First-principles data

[DFT-HSE06] CrKO₇V₂ [P2/c]: computed min. direct gap = 3.38 eV, crystallographic density Dx = 3.79 g/cm3, energy relative to competing phases = 28 meV atom⁻¹
[DFT-r2SCAN] NSc₂Zn [P6₃/mmc]: ΔHf = -1.1 eV/atom
[DFT-r2SCAN] ilmenite KO₃Sb(0001) slab: surface energy γ = 0.3 J/m2
[r2SCAN+rVV10] BSc₃Sn [Pm3̄m]: bulk modulus = 90 GPa
[DFT-r2SCAN] Pd₁₅Sn₄V [P4/mmm]: net spin moment = 0.0 μ_B/atom
[DFT-r2SCAN] Co₃FeNi₃ [P6₃/m]: mean atomic volume = 11 Å³/atom
[DFT-r2SCAN] As₃Ge₃Rb [Pnma]: net spin moment = 0.0 μ_B/atom
[DFT-PBEsol] Co₇Ti [Fm3̄m]: net spin moment = 1.1 μ_B/atom
[DFT-r2SCAN] Se₄SiTh₅ [Immm]: net spin moment = 0.0 μ_B/atom
[DFT-r2SCAN] gamma′-AlCu₃(121) slab: electron work function = 4.8 eV
[DFT-r2SCAN] CdLiNaO₂ [P3m1]: mean atomic volume = 12 Å³/atom
[DFT-r2SCAN] H₂Nb₃ [C2/m]: weight fraction released as H₂ in the first step = 0.72 %
[DFT-HSE06] Tutton salt Rb₂Cu(SO₄)₂·6H₂O: K_HSE06 = 24 GPa, elastic shear modulus μ at the HSE06 level = 11 GPa, Young's modulus calculated with HSE06 = 28 GPa
[HSE06, on the structure from r2SCAN] rock-salt SeSr [Fm3̄m]: ε∞ (HSE06) = 4.64 [measured: electronic permittivity 4.9 (rock-salt)]
[DFT-r2SCAN] Ca₂MoO₈W [I4̄]: shear modulus = 40 GPa, Young's modulus = 103 GPa
[diffusion Monte Carlo on cohesion (with LDA's fixed nodes)] AlCNSi [P3m1]: E_coh (DMC) = 6.10 eV/atom
[DFT-r2SCAN] F₅GaMg [C2/c]: ΔHf = -3.2 eV/atom
[DFT-r2SCAN] AsCdP [I2₁2₁2₁] (remark: the crystal is unstable): −ΔE_rxn for O₂ uptake = 6.44 eV per molecule
[r2SCAN+rVV10] SmTl [P4/mmm] (remark: 4f moments left out; the magnetic order is undecided): net spin moment = 0.0 μ_B/atom
[PBEsol+DMFT at 600 K with a fixed double counting, paramagnetic] AlMnPt [P6₃/mmc]: Eg (DMFT, paramagnetic) = 0.0 eV, DMFT local moment μ_loc (instantaneous) = 3.77 μB, local magnetic moment at long times in dynamical mean-field theory = 3.64 μB
[DFT-r2SCAN] Ti2MnRh [Fm-3m], (210) surface, no spin: surface energy γ = 3.0 J/m2
[DFT-HSE06] CuC4H4O4·H2O [P-1]: computed E_gap = 4.1 eV
[derived from AFQMC on cohesion (with the RPA's size correction)] Ba₂CaO₈P₂ [C2/m]: electron correlation contribution to the cohesive energy = 1.94 eV/atom
[DFT-r2SCAN] Fe4O5 [Cmcm]: bulk modulus = 204 GPa [measured: bulk modulus 201 GPa (high-pressure Fe4O5, powder, 300 K, synchrotron XRD in diamond-anvil cell)]